Task: estimate the r²SCAN result for Sn10Pd7Zr6 (No. 21).
Answer: shear modulus 54 GPa and Young's modulus 138 GPa

Task: estimate the r²SCAN result for ScTlTeO6 (No. 150).
Answer: shear modulus 54 GPa and Young's modulus 145 GPa

Q: What does r²SCAN give for PtNb (No. 123)?
A: The shear modulus is 124 GPa and the Young's modulus is 318 GPa.

Q: What does r²SCAN give for rubidium dititanate (No. 12)?
A: The shear modulus is 34 GPa and the Young's modulus is 87 GPa.

Task: estimate the r²SCAN result for half-Heusler IrTaGe.
Answer: shear modulus 85 GPa and Young's modulus 227 GPa

Task: estimate the r²SCAN result for NiBe (Pm-3m).
Answer: shear modulus 70 GPa and Young's modulus 188 GPa
Experiment gives it a Young's modulus of 186 GPa.

Q: What does r²SCAN+rVV10 give for Be3CdSe4 (No. 31)?
A: The shear modulus is 39 GPa and the Young's modulus is 99 GPa.

Task: estimate the r²SCAN result for TaSr2LiN3F (No. 61).
Answer: shear modulus 49 GPa and Young's modulus 124 GPa

Q: What does r²SCAN give for FeSiAsP (No. 62)?
A: The shear modulus is 120 GPa and the Young's modulus is 281 GPa.

Task: estimate the r²SCAN result for Pd3Zr25Ge12 (No. 193).
Answer: shear modulus 58 GPa and Young's modulus 150 GPa

Task: estimate the r²SCAN+rVV10 result for Zn13La2Ba2 (No. 139).
Answer: shear modulus 20 GPa and Young's modulus 52 GPa

Q: What does r²SCAN+rVV10 give for Cu2BeGeS4 (I-42m)?
A: The shear modulus is 44 GPa and the Young's modulus is 113 GPa.

Q: What does r²SCAN give for SnNi2Co2Mn2Ge (No. 115)?
A: The shear modulus is 82 GPa and the Young's modulus is 210 GPa.

Q: What does r²SCAN give for AlAu2Ir2Mn (No. 99)?
A: The shear modulus is 64 GPa and the Young's modulus is 171 GPa.

Task: estimate the r²SCAN result for Ti4InN3 (No. 194).
Answer: shear modulus 144 GPa and Young's modulus 349 GPa

Task: estimate the r²SCAN result for TaZrN3 (No. 185).
Answer: shear modulus 94.3 GPa and Young's modulus 249 GPa

Task: estimate the r²SCAN+rVV10 result for InPb2Te2Br (No. 63).
Answer: shear modulus 12 GPa and Young's modulus 30 GPa

Q: What does r²SCAN give for yttrium oxychloride (No. 59)?
A: The shear modulus is 17 GPa and the Young's modulus is 41 GPa.

Task: estimate the r²SCAN result for PtMo3N (No. 221).
Answer: shear modulus 159 GPa and Young's modulus 406 GPa

Task: estimate the r²SCAN result for Al10Mg3Y6Gd6Si6O48 (No. 148).
Answer: shear modulus 92 GPa and Young's modulus 233 GPa

Q: What does PBEsol give for KZr2O2N (P-3m1)?
A: The shear modulus is 76 GPa and the Young's modulus is 194 GPa.

Task: estimate the r²SCAN result for In2Ni3Ge (No. 191).
Answer: shear modulus 53 GPa and Young's modulus 138 GPa

Q: What does PBEsol give for PbIn3Pt2 (No. 224)?
A: The shear modulus is 28 GPa and the Young's modulus is 75 GPa.

Task: estimate the r²SCAN result for Al8Mg4CsP3Te12 (No. 82).
Answer: shear modulus 19 GPa and Young's modulus 48 GPa

Task: estimate the r²SCAN result for CuFe3BaAs3 (No. 49).
Answer: shear modulus 33 GPa and Young's modulus 84 GPa

Task: estimate the PBEsol result for Ta3RuSn2C (Fd-3m).
Answer: shear modulus 121 GPa and Young's modulus 306 GPa

Task: estimate the r²SCAN result for BaCaPd4Si4 (P4/mmm).
Answer: shear modulus 34 GPa and Young's modulus 88 GPa

Q: What does r²SCAN give for IrScLaBaSiO3 (No. 129)?
A: The shear modulus is 73 GPa and the Young's modulus is 184 GPa.

Task: estimate the r²SCAN result for Ga15Ir16Os16Ti16Ge (No. 121).
Answer: shear modulus 120 GPa and Young's modulus 313 GPa

Q: What does r²SCAN+rVV10 give for NbSnS2 (No. 166)?
A: The shear modulus is 25 GPa and the Young's modulus is 68 GPa.

Q: What does r²SCAN give for Co5Rh16Ge7 (P4/mmm)?
A: The shear modulus is 83 GPa and the Young's modulus is 219 GPa.

Task: estimate the r²SCAN result for Zn23Zr6Si (No. 225).
Answer: shear modulus 69 GPa and Young's modulus 173 GPa